Calculated properties

GeO<sub>2</sub> in C2/m, #12 by rigid-ion Morse (force field) -> atomic volume 9.9 Å³/atom; vs observed: GeO2 (P42/mnm): volume 9.26 Å³/atom (diffraction)
PbSn<sub>3</sub>S<sub>8</sub> in P422, #89 by GGA-PBEsol -> E<sub>form</sub> -0.29 eV atom⁻¹
ordered YSc<sub>0.5</sub>In<sub>0.5</sub>N<sub>2</sub> in Pmm2, #25 by AK13 -> average ε<sub>∞</sub> 8.275, long-wavelength index of refraction (isotropic average) 2.877
PtCuBa<sub>2</sub>Ge<sub>6</sub> in Amm2, #38 by HSE -> electronic DOS in a window of about ±0.2 eV centered on the Fermi energy 0.281 states/eV per atom
Cs2HgPbS4 in C2 by GGA-PBEsol -> atomic volume 32.2 Å³/atom
LiCNS in R3m, #160 by PET-OMAD-S (machine-learned potential) -> E<sub>form</sub> -0.34 eV atom⁻¹
ordered Hg<sub>0.25</sub>Zn<sub>0.75</sub>S<sub>0.75</sub>Se<sub>0.25</sub> in R3m, #160 by GGA-PBEsol -> lowest optical phonon frequency at Γ (imaginary shown as negative) 44.55 1/cm
CoWTa<sub>2</sub> in Fm-3m, #225, constrained to the Ta<sub>2</sub>WRu lattice by r²SCAN (remark: without LO-TO splitting) -> maximum zone-center phonon frequency (no LO-TO splitting) 198 1/cm
Al<sub>3</sub>CuRu<sub>2</sub> in Cmmm, #65, P = 2.5 GPa by HSE -> lowest optical phonon frequency at Γ (imaginary shown as negative) 151.8 1/cm
AlIr<sub>7</sub> in Fm-3m, #225 by PET-MAD-S 1.6 (machine-learned potential) -> G<sub>Hill</sub> 161.1 GPa, E<sub>VRH</sub> 400.2 GPa, C<sub>11</sub> 413.0 GPa, C<sub>12</sub> 181.8 GPa, C<sub>44</sub> 201.2 GPa, Poisson's ratio (Hill) 0.242
TaGa2Al in I4/mmm by LDA -> electronic DOS in a window of about ±0.2 eV centered on the Fermi energy 0.198 states/eV per atom, avg. Fermi velocity v<sub>F</sub> 3.465 10⁵ m/s
PbB2GeO6 in R-3 by TM -> atomic volume 11.1 Å³/atom
CaZn2Se3 in P3m1 by GGA-PBEsol (remark: doubtful: the cell is unstable against strain in DFT) -> C<sub>11</sub> 67.96 GPa, C<sub>12</sub> 40.96 GPa, C<sub>13</sub> 33.03 GPa, C<sub>33</sub> 100.7 GPa, C<sub>44</sub> -27.68 GPa
SnSc<sub>2</sub>Se<sub>4</sub> in Fd-3m, #227 by PET-MAD-S 1.6 (machine-learned potential) -> longitudinal sound speed in the polycrystalline material 3.491 km/s, isotropic aggregate V<sub>S</sub> 0.847 km/s, elastic-constant Debye temperature T<sub>D</sub> 95.38 K
Al<sub>2</sub>LaSrSi<sub>2</sub> in P-3m1, #164 by GGA-PBEsol (remark: doubtful) -> ab-plane unscreened plasma frequency 3.441 eV
In<sub>2</sub>CaTe<sub>4</sub> in Cccm, #66 by GGA-PBEsol -> lowest optical phonon frequency at Γ (imaginary shown as negative) 26.90 1/cm, orientation-averaged phonon thermal conductivity at 300 K 0.773 W/mK, direction-averaged lattice contribution to the thermal conductivity at 300 K with every element isotopically pure 0.776 W/mK